First-principles data

Tl₄PbTe₃ (I4/mcm, #140) was studied in DFT-HSE06, where its theoretical smallest direct gap equals 0.38 eV and its theoretical band gap including spin-orbit coupling equals 0.08 eV. When it is measured, the band gap is 0.19 eV (tetragonal, single crystal, ellipsometry / UV-vis diffuse reflectance).
Within DFT-r2SCAN, a (101)-oriented Ge₂BP surface (I4̄2d, #122) is found to have a surface energy of 1.5 J/m2.
MnPt₅ (C2/m, #12) was studied in DFT-r2SCAN, where its D_calc equals 18.84 g/cm3, its energy above the lowest-energy combination of other phases equals 42 meV atom⁻¹, its cohesive energy equals 5.59 eV/atom and its density of states at the Fermi level equals 1.05 per eV per atom.
Within DFT-r2SCAN, a (100)-oriented MnSb₃ surface (Im3̄, #204) is found to have a surface energy of 0.5 J/m2.